{"compound": "HfSn3S8", "space_group": "Pmmm", "method": "SevenNet-l3i5 (machine-learned potential)", "volume [A^3/atom]": 24}
{"compound": "gamma-cuprous bromide", "system": "under uniaxial strain of -1% in the [111] direction", "method": "PET-OMAD-S (machine-learned potential)", "remark": "without LO-TO splitting", "maximum zone-center phonon frequency (no LO-TO splitting) [cm⁻¹]": 145, "expt.": "unstrained CuBr (F-43m): highest zone-centre phonon = 135 cm⁻¹ (77 K, inelastic neutron scattering)"}
{"compound": "Pb₂SrBaO₆", "space_group": "No. 44", "method": "PBEsol", "distance from oxygen to the furthest atom in its first coordination sphere [Å]": 2.194}
{"compound": "Au₂HfLi", "space_group": "No. 225", "system": "at a pressure of 2 GPa", "method": "RPBE", "volume [A^3/atom]": 18}